First-principles data

compound & space group & case & theory & remark & result & lab value \\
\hline
rhombohedral ordered Zr0.5Ti0.5N & R-3m, rhombohedral & - & GGA-PBE & - & density of electronic states g(E) within roughly 0.2 eV on either side of the Fermi level 0.410 states/eV per atom & - \\
AuInSi & I4mm & on the lattice of CuInSi & GGA-PBEsol & - & density of electronic states g(E) within roughly 0.2 eV on either side of the Fermi level 0.373 states/eV per atom; mean magnitude of the group velocity on the Fermi surface 11.22 10⁵ m/s & - \\
NbWSe4 & P-6m2 & +2.4% biaxial strain in the (0001) plane & rev-vdW-DF2 & - & density of electronic states g(E) within roughly 0.2 eV on either side of the Fermi level 0.495 states/eV per atom; strain energy 14.96 meV per atom; avg. in-plane stress (+ = tension) 4.429 GPa & - \\
trigonal ordered NbS1.5Te0.5 & P3m1, trigonal & - & PBE+D3(BJ) & - & density of electronic states g(E) within roughly 0.2 eV on either side of the Fermi level 0.961 states/eV per atom; single-crystal elastic constant C11 139.1 GPa; single-crystal elastic constant C12 50.69 GPa; single-crystal elastic constant C13 15.74 GPa; single-crystal elastic constant C33 69.62 GPa; single-crystal elastic constant C44 -3.34 GPa & - \\
orthorhombic RbB3C5 & Amm2, orthorhombic & - & GGA-PBEsol & - & density of electronic states g(E) within roughly 0.2 eV on either side of the Fermi level 0.183 states/eV per atom & - \\
orthorhombic Ti3V2N5 & Immm, orthorhombic & -1% uniaxial strain along [100] & r²SCAN & - & density of electronic states g(E) within roughly 0.2 eV on either side of the Fermi level 0.627 states/eV per atom; strain energy 1.371 meV per atom; uniaxial stress (+ tensile, − compressive) -4.494 GPa & - \\
orthorhombic Pt5CoSi2Ge & Amm2, orthorhombic & - & GGA-PBEsol & - & density of electronic states g(E) within roughly 0.2 eV on either side of the Fermi level 0.527 states/eV per atom; spin polarization around the Fermi energy -12.69 % & - \\
monoclinic NbWMoS6 & Cm, monoclinic & +3% biaxial strain in the (010) plane & LDA & - & density of electronic states g(E) within roughly 0.2 eV on either side of the Fermi level 0.310 states/eV per atom & - \\
rhombohedral cobalt aluminide (CoAl) & R-3m, rhombohedral & - & r²SCAN & - & density of electronic states g(E) within roughly 0.2 eV on either side of the Fermi level 0.774 states/eV per atom; mean magnitude of the group velocity on the Fermi surface 3.265 10⁵ m/s; spin polarization around the Fermi energy -63.32 %; maximum local spin moment 1.152 μ_B & - \\
Pt3Sb & I4/mmm & +2.25% shear strain between [100] and [001] & GGA-PBEsol & doubtful & density of electronic states g(E) within roughly 0.2 eV on either side of the Fermi level 0.180 states/eV per atom & - \\
orthorhombic TiW & Cmmm, orthorhombic & +1.5% uniaxial strain along [010] & GGA-PBE & - & density of electronic states g(E) within roughly 0.2 eV on either side of the Fermi level 1.386 states/eV per atom; mean magnitude of the group velocity on the Fermi surface 3.981 10⁵ m/s; strain energy 2.430 meV per atom; uniaxial stress (+ tensile, − compressive) 3.228 GPa & - \\
rhombohedral Au4Zn & R-3m, rhombohedral & - & TPSS & - & density of electronic states g(E) within roughly 0.2 eV on either side of the Fermi level 0.296 states/eV per atom & - \\
cubic lanthanum cobalt manganite (La2CoMnO6) & Fm-3m, cubic & - & LDA & doubtful & density of electronic states g(E) within roughly 0.2 eV on either side of the Fermi level 0.186 states/eV per atom; spin polarization around the Fermi energy 25.77 % & - \\
tetragonal CoRuAl2 & P4/mmm, tetragonal & +3% uniaxial strain along [001] & r²SCAN & - & density of electronic states g(E) within roughly 0.2 eV on either side of the Fermi level 0.435 states/eV per atom; mean magnitude of the group velocity on the Fermi surface 4.887 10⁵ m/s & - \\
orthorhombic PtNi5Si3 & Amm2, orthorhombic & -2.4% biaxial strain in the (001) plane & GGA-PBEsol & - & density of electronic states g(E) within roughly 0.2 eV on either side of the Fermi level 0.274 states/eV per atom; strain energy 9.585 meV per atom; avg. in-plane stress (+ = tension) -5.484 GPa & - \\
Bh CoPt & P-6m2 & at 2 GPa & LDA & - & density of electronic states g(E) within roughly 0.2 eV on either side of the Fermi level 1.012 states/eV per atom; mean magnitude of the group velocity on the Fermi surface 3.606 10⁵ m/s; spin polarization around the Fermi energy -62.80 %; maximum local spin moment 1.853 μ_B & CoPt (P4/mmm) at ambient pressure: ordered moment = 1.7 μB (powder, for Co, neutron diffraction) \\
hexagonal iron monosilicide (FeSi) & P6/mmm, hexagonal & - & GGA-PBEsol & - & density of electronic states g(E) within roughly 0.2 eV on either side of the Fermi level 0.730 states/eV per atom; spin polarization around the Fermi energy -61.59 %; maximum local spin moment 1.198 μ_B & - \\
rhombohedral BePbAs2 & R3m, rhombohedral & - & LDA & - & density of electronic states g(E) within roughly 0.2 eV on either side of the Fermi level 0.112 states/eV per atom & - \\
rock-salt scandium phosphide & Fm-3m, cubic & at 4 GPa & GGA-PBE & - & density of electronic states g(E) within roughly 0.2 eV on either side of the Fermi level 0.128 states/eV per atom & - \\
CdZnSi & P-6m2 & at 8 GPa & GGA-PBEsol & - & density of electronic states g(E) within roughly 0.2 eV on either side of the Fermi level 0.336 states/eV per atom & - \\
cubic sodium trichloromercurate (NaHgCl3) & Pm-3m, cubic & - & GGA-PBE & - & density of electronic states g(E) within roughly 0.2 eV on either side of the Fermi level 0.077 states/eV per atom & - \\
tetragonal Ca2CuBiO4 & P4/mmm, tetragonal & - & r2SCAN+D3(BJ) & - & density of electronic states g(E) within roughly 0.2 eV on either side of the Fermi level 0.197 states/eV per atom & - \\
cubic tantalum carbide & - & +2% uniaxial strain along [111], other dimensions held & LDA & - & density of electronic states g(E) within roughly 0.2 eV on either side of the Fermi level 0.333 states/eV per atom; mean magnitude of the group velocity on the Fermi surface 9.119 10⁵ m/s & - \\
hexagonal ordered W0.6Mo0.4N & P-6m2, hexagonal & - & GGA-PBEsol & - & density of electronic states g(E) within roughly 0.2 eV on either side of the Fermi level 0.550 states/eV per atom & - \\
monoclinic TaWGa6 & C2/m, monoclinic & - & WC & - & density of electronic states g(E) within roughly 0.2 eV on either side of the Fermi level 0.455 states/eV per atom & - \\
titanium nitride (TiN) & - & - & LDA & - & density of electronic states g(E) within roughly 0.2 eV on either side of the Fermi level 0.393 states/eV per atom; mean magnitude of the group velocity on the Fermi surface 7.452 10⁵ m/s & - \\
Cu3Se2 & P4mm & - & GGA-PBEsol & - & density of electronic states g(E) within roughly 0.2 eV on either side of the Fermi level 0.478 states/eV per atom & - \\
cubic NaHg3 & Pm-3m, cubic & - & r²SCAN & - & density of electronic states g(E) within roughly 0.2 eV on either side of the Fermi level 0.288 states/eV per atom; mean magnitude of the group velocity on the Fermi surface 9.667 10⁵ m/s & - \\
monoclinic ordered Zr0.5Ti0.5Si & P2_1/m, monoclinic & - & GGA-PBE & - & density of electronic states g(E) within roughly 0.2 eV on either side of the Fermi level 0.297 states/eV per atom & - \\
orthorhombic SnGeSi & Imm2, orthorhombic & -1.6% biaxial strain in the (100) plane & r²SCAN & - & density of electronic states g(E) within roughly 0.2 eV on either side of the Fermi level 0.038 states/eV per atom; strain energy 6.624 meV per atom; avg. in-plane stress (+ = tension) -2.562 GPa & - \\
monoclinic ordered NiSi0.25Ge0.75 & Pm, monoclinic & +1.2% shear strain between [001] and [100] & r²SCAN & - & density of electronic states g(E) within roughly 0.2 eV on either side of the Fermi level 0.266 states/eV per atom & - \\
orthorhombic Cd2Bi & Fmmm, orthorhombic & - & GGA-PBEsol & - & density of electronic states g(E) within roughly 0.2 eV on either side of the Fermi level 0.456 states/eV per atom; mean magnitude of the group velocity on the Fermi surface 9.577 10⁵ m/s & - \\